Bulk modulus: calculated and measured

### orthorhombic CrVO4 (Cmcm)
| source | value | notes |
|---|---|---|
| measured | 63 GPa | orthorhombic CrVO4-type (phase III), 300 K, high-pressure powder XRD |
| r²SCAN | 109 GPa | calculated |
| r2SCAN+U | 109 GPa | calculated |
| r2SCAN+U+rVV10 | 110 GPa | calculated |

### ZrSiS (P4/nmm)
| source | value | notes |
|---|---|---|
| measured | 141 GPa | tetragonal PbFCl-type, high-pressure synchrotron XRD |
| HSE | 141 GPa | calculated |
| GGA-PBEsol | 141 GPa | calculated |
| GGA-PBE | 126 GPa | calculated |

### alpha-MnAs
| source | value | notes |
|---|---|---|
| measured | 28.8 GPa | single crystal, Reuss value from compliances measured by Dörfler and Bärner |
| r²SCAN | 69.7 GPa | calculated |
| r2SCAN+rVV10 | 73 GPa | calculated |

### ferroselite (FeSe2)
| source | value | notes |
|---|---|---|
| measured | 121.6 GPa | marcasite-type orthorhombic, single crystal, 300 K, single-crystal X-ray microdiffraction in diamond anvil cell |
| measured | 114.1 GPa | marcasite-type orthorhombic, single crystal, 300 K, single-crystal X-ray microdiffraction in diamond anvil cell |
| PBE0 | 108 GPa | calculated |
| GGA-PBE | 119 GPa | calculated |
| GGA-PBEsol | 139.1 GPa | calculated |

### fcc Ni
| source | value | notes |
|---|---|---|
| measured | 186 GPa | fcc |
| LDA | 257 GPa | calculated |
| SevenNet-l3i5 (machine-learned potential) | 216.5 GPa | calculated |
| GGA-PBE | 196.7 GPa | calculated |

### rhombohedral AlF3
| source | value | notes |
|---|---|---|
| measured | 53.06 GPa | powder, 295 K, diamond-anvil X-ray diffraction |
| GGA-PBEsol | 40.47 GPa | calculated |
| r²SCAN | 47 GPa | calculated |
| GGA-PBE | 36.67 GPa | calculated |

### Nd2O3 (P-3m1)
| source | value | notes |
|---|---|---|
| measured | 136 GPa | powder, high-pressure equation of state |
| r²SCAN | 135 GPa | calculated |
| r2SCAN+rVV10 | 139 GPa | calculated |

### hexagonal MgB2
| source | value | notes |
|---|---|---|
| measured | 151 GPa | - |
| measured | 143.9 GPa | ceramic, resonant ultrasound spectroscopy |
| measured | 147.2 GPa | - |
| measured | 155 GPa | hexagonal MgB2 (AlB2 type), powder, 300 K, synchrotron x-ray diffraction in diamond anvil cell |
| PBE0 | 153 GPa | calculated |
| HSE | 154 GPa | calculated |
| LDA | 160.8 GPa | calculated |

### rhombohedral LaAlO3 (R-3c)
| source | value | notes |
|---|---|---|
| measured | 195.8 GPa | average of Carpenter et al.'s measured elastic constants |
| measured | 177 GPa | rhombohedral perovskite, XRD |
| measured | 190 GPa | - |
| r²SCAN | 201 GPa | calculated |
| PBE0 | 201 GPa | calculated |
| GGA-PBEsol | 195.5 GPa | calculated |

### L12 ScAl3
| source | value | notes |
|---|---|---|
| measured | 99 GPa | L1_2, 298 K |
| LDA | 96.7 GPa | calculated |
| GGA-PBEsol | 91.92 GPa | calculated |
| r²SCAN | 94 GPa | calculated |

### zinc-blende AlAs (F-43m)
| source | value | notes |
|---|---|---|
| measured | 77 GPa | zincblende |
| measured | 77.2 GPa | - |
| PBE0 | 76.3 GPa | calculated |
| HSE | 75.6 GPa | calculated |
| LDA | 75.35 GPa | calculated |

### ferberite (FeWO4) (P2/c)
| source | value | notes |
|---|---|---|
| measured | 136 GPa | powder, high-pressure XRD to 20 GPa |
| r²SCAN | 162 GPa | calculated |

### hercynite (FeAl2O4)
| source | value | notes |
|---|---|---|
| measured | 211 GPa | - |
| measured | 210.3 GPa | single crystal, MHz ultrasonics |
| PBE0 | 207 GPa | calculated |
| r²SCAN | 208 GPa | calculated |
| HSE | 207 GPa | calculated |

### Cu2V2O7 (C2/c)
| source | value | notes |
|---|---|---|
| measured | 53.9 GPa | single crystal, single-crystal X-ray diffraction in helium |
| r²SCAN | 51.8 GPa | calculated |

### C5N4 (R3c)
| source | value | notes |
|---|---|---|
| measured | 4.4 GPa | equation of state under compression |
| r²SCAN | 2 GPa | calculated |
| rev-vdW-DF2 | 9.55 GPa | calculated |
| r2SCAN+D3(BJ) | 10.17 GPa | calculated |

### alpha-KHF2
| source | value | notes |
|---|---|---|
| measured | 25.1 GPa | powder |
| r²SCAN | 31.7 GPa | calculated |
| GGA-PBEsol | 29.19 GPa | calculated |
| GGA-PBE | 24 GPa | calculated |